Calculated properties

DFT-PBE run on cubic ordered K2Te0.75Se0.25 (Pm-3m) (remark: without LO-TO splitting) finished: ω_max(Γ) = 140 cm^-1
DFT-PBEsol run on cubic KO3Ta, (001) in-plane biaxial strain of -1% (remark: doubtful) finished: reciprocal of the direction-averaged inverse hole effective mass = 1.428 m_e
DFT (LDA) run on orthorhombic AgGaS2 (Amm2) (remark: doubtful: it includes the strain energy of another functional's geometry) finished: total energy with respect to the I-42d-ordered phase = 134.6 meV per atom
PET-MAD-S 1.6 (machine-learned potential) run on rhombohedral AlGa5InSb7 (R3m), ε_biax = +2.4% in the (10-10) plane, all other strains zero finished: strain-induced change in total energy = 11.71 meV per atom, direction-averaged in-plane stress σip (positive for tension) = 2.487 GPa
DFT-PBEsol run on monoclinic ordered Sn0.25Ge0.75Se (C2/m), (001) in-plane biaxial strain of +0.5% finished: calculated band gap = 0.0 eV
r2SCAN+D3(BJ) run on GaN5O14 (I-4), at 4.5 GPa finished: length of lattice vector a = 8.467 angstrom, cell length c = 5.701 angstrom, volumetric mass density = 2.956 g/cm³, mean nearest-neighbour distance = 1.264 angstrom, minimum first-shell distance around O = 1.134 angstrom, first-shell O bond distance (max.) = 1.337 angstrom; vs lab value: GaN5O14 (I-4) at ambient pressure: a = 9.277, c = 6.115 Å (single crystal, 298 K, single-crystal X-ray diffraction)
DFT-PBEsol run on hexagonal Ge3Sb4 (P6_3/m) finished: C11 = 34.79 GPa, C12 = 18.60 GPa, C13 = 25.14 GPa, C33 = 59.89 GPa, C44 = -0.86 GPa
PBE0@PBE run on cubic LaNaO6Sn2 (Fm-3m) finished: calculated band gap = 3.7 eV